First-principles data

Task: estimate the r²SCAN result for MoGeSi (Pnma).
Answer: shear modulus 140 GPa and Young's modulus 336 GPa

Task: estimate the r²SCAN result for HfRhGe (Pnma).
Answer: shear modulus 87 GPa and Young's modulus 226 GPa

Q: What does r2SCAN+rVV10 give for CsPb2GaO6 (C2/m)?
A: The shear modulus is 22 GPa and the Young's modulus is 57 GPa.

Task: estimate the GGA-PBE result for Hf2N2S (P-3m1).
Answer: shear modulus 79.9 GPa and Young's modulus 206 GPa

Q: What does r²SCAN give for CoPS (Pca21)?
A: The shear modulus is 138 GPa and the Young's modulus is 321 GPa.

Q: What does r2SCAN+rVV10 give for BiAl2SbO6 (P63)?
A: The shear modulus is 35 GPa and the Young's modulus is 85 GPa.

Task: estimate the r²SCAN result for spinel MgSc2Se4.
Answer: shear modulus 24 GPa and Young's modulus 63 GPa

Task: estimate the r2SCAN+rVV10 result for Hg3IBr5 (Cmc21).
Answer: shear modulus 6 GPa and Young's modulus 15 GPa

Task: estimate the r²SCAN result for ordered Sr0.5Ca0.5Rh2B2 (F222).
Answer: shear modulus 61 GPa and Young's modulus 161 GPa

Task: estimate the r²SCAN result for W2IrB2 (Immm).
Answer: shear modulus 176 GPa and Young's modulus 454 GPa

Q: What does GGA-PBE give for Ta6Co7 (R-3m)?
A: The shear modulus is 105.4 GPa and the Young's modulus is 275 GPa.

Q: What does r2SCAN+rVV10 give for ordered Cs1.5Rb0.5O (R-3m)?
A: The shear modulus is 6 GPa and the Young's modulus is 16 GPa.

Task: estimate the r²SCAN result for LuIn (Pm-3m).
Answer: shear modulus 22 GPa and Young's modulus 58 GPa

Q: What does r²SCAN give for NbN (P-62m)?
A: The shear modulus is 178 GPa and the Young's modulus is 445 GPa.
Measurements on NbN (hexagonal epsilon, P63/mmc) find a shear modulus of 201 GPa (ceramic, 300 K, ultrasonic measurements) and a Young's modulus of 510 GPa (ceramic, 300 K, ultrasonic measurements).

Q: What does r2SCAN+rVV10 give for NaYCu2O4 (P4/mmm)?
A: The shear modulus is 59.1 GPa and the Young's modulus is 152 GPa.

Q: What does r²SCAN give for YGa2Ge2 (R-3m)?
A: The shear modulus is 34 GPa and the Young's modulus is 88 GPa.

Q: What does r2SCAN+rVV10 give for WOF4 (I4)?
A: The shear modulus is 18 GPa and the Young's modulus is 43 GPa.

Task: estimate the r2SCAN+rVV10 result for CdAs (P21/c).
Answer: shear modulus 23.5 GPa and Young's modulus 62.3 GPa

Q: What does r²SCAN give for VNi2 (Cmcm)?
A: The shear modulus is 85 GPa and the Young's modulus is 226 GPa.

Q: What does r²SCAN give for HfCuSiAs (P4/nmm)?
A: The shear modulus is 81 GPa and the Young's modulus is 203 GPa.

Q: What does r²SCAN give for perovskite-type CdGeO3?
A: The shear modulus is 111 GPa and the Young's modulus is 283 GPa.

Task: estimate the r²SCAN result for OsAl2 (I4/mmm) (treated as non-magnetic).
Answer: shear modulus 157 GPa and Young's modulus 376 GPa

Task: estimate the r²SCAN result for Pr2Lu3Au4 (P63/mcm).
Answer: shear modulus 12 GPa and Young's modulus 34 GPa

Task: estimate the r²SCAN result for NaAuGa (P-62m).
Answer: shear modulus 17 GPa and Young's modulus 46 GPa

Q: What does GGA-PBE give for MgTi2B2O (Cmmm)?
A: The shear modulus is 132 GPa and the Young's modulus is 315 GPa.

Q: What does r²SCAN give for LuCdAl (P-6m2)?
A: The shear modulus is 51 GPa and the Young's modulus is 125 GPa.

Task: estimate the r²SCAN result for CsIO4 (I41/a).
Answer: shear modulus 7 GPa and Young's modulus 19 GPa

Q: What does GGA-PBE give for IrGe (Pnma)?
A: The shear modulus is 59 GPa and the Young's modulus is 158 GPa.

Q: What does GGA-PBE give for ZrW2 (Fd-3m)?
A: The shear modulus is 87 GPa and the Young's modulus is 229 GPa.

Q: What does GGA-PBE give for Mg5Be3B12 (P2/m)?
A: The shear modulus is 115 GPa and the Young's modulus is 273 GPa.

Q: What does r²SCAN give for δ-MoN (P63mc)?
A: The shear modulus is 209 GPa and the Young's modulus is 521 GPa.
In experiments on MoN (P63mc), the shear modulus is 190 GPa (ultrasonic sound velocities).

Task: estimate the GGA-PBE result for Ti2TaB6 (R-3m).
Answer: shear modulus 246.7 GPa and Young's modulus 569 GPa